First-principles data

formula, symmetry, case, functional, remark, result, measured
Al2PAs, P-4m2, -, r2SCAN meta-GGA, -, lattice constant a 3.941 angstrom; cell parameter along the c axis 5.572 angstrom, -
NaO4I, C2/c, "Ca substituting for Na, 1 in 4", WC, -, calculated widest gap in the density of states around EF 2.014 eV; calculated energy gap between occupied and unoccupied states 0.000 eV, -
ZrSnSe4, Imm2, "sheet, 1 layer", HSE06 hybrid DFT, doubtful: this k-mesh is coarse for a metal, electron affinity 4.38 eV, -
zinc-blende BeS, F-43m, "Rh substituting for Be, 1 in 27", DFT-LDA, doubtful, total spin magnetic moment of the cell 0.152 Bohr magnetons; largest atomic spin magnetic moment 0.077 Bohr magnetons, -
InSnTa6, "Pm-3, cubic", -, vdW-DF3-opt2, -, mean atomic volume 18.4 Å³/atom, -
D022 MoNi3(100), -, 5.3 Å film, HISS, doubtful: it includes the strain energy of another functional's geometry, E_surf 2.92 J/m², -
α-uranic oxide, "P-3m1, trigonal", "neutral U vacancy defect, 36-atom cell", HSE06 hybrid DFT, doubtful, calculated widest gap in the density of states around EF 2.296 eV, "UO3 (P-3m1): band gap 2.26 eV (film, UV-vis spectroscopy)"
high-pressure delta-divanadium pentoxide, -, "Pt substituting for vanadium, 8.33% Pt", HLE16, -, calculated widest gap in the density of states around EF 0.695 eV; calculated energy gap between occupied and unoccupied states 0.376 eV, V2O5 (phase not stated): optical gap 2.2 eV (undoped)